crystal & symmetry & case & theory & remark & result & experiment \\
\hline
MoFe$_{2}$AlN & P4/mmm, No. 123 & - & mBEEF & - & mean atomic volume 12 A^3/atom & - \\
LiTa$_{3}$O$_{8}$ & C2/c, No. 15 & - & MACE-MPA-0 (machine-learned potential) & - & mean atomic volume 12 A^3/atom & volume 11.41 Å³/atom (diffraction) \\
MnFeCoSn & Pmmm, No. 47 & using the MnCoRuSn cell parameters & WC & - & total magnetic moment per atom 1.3 μB per atom & unstrained MnFeCoSn (alloy, F-43m): saturation moment per atom 1.01 μB (SQUID magnetometry) \\
W$_{2}$MoS$_{6}$ & Cm, No. 8 & - & MS-B86bl & - & theoretical minimum direct energy gap 1.636 eV & - \\
NbNi$_{4}$Al$_{5}$ & P4/mmm, No. 123 & - & SCAN & - & mean atomic volume 13 A^3/atom & - \\
Co$_{2}$FePb & Fm$\bar{3}$m, No. 225 & - & SevenNet-0 (machine-learned potential) & - & polycrystalline longitudinal sound velocity 4.140 km s⁻¹; shear sound speed (polycrystalline) 1.427 km s⁻¹; Debye temperature from elastic wave velocities 200.3 K & - \\
Ba2LaRuO6 (barium lanthanum ruthenium oxide) & #148 & +1% uniaxial strain along [11-20] & r²SCAN & not the ground state & total magnetic moment per atom 0.3 μB per atom & - \\
Ti$_{4}$ZrC$_{4}$ & I4/m, No. 87 & - & r2SCAN+SOC & - & mean density of states in a window of roughly ±0.2 eV centred on E$_{F}$ 0.277 states/eV per atom & - \\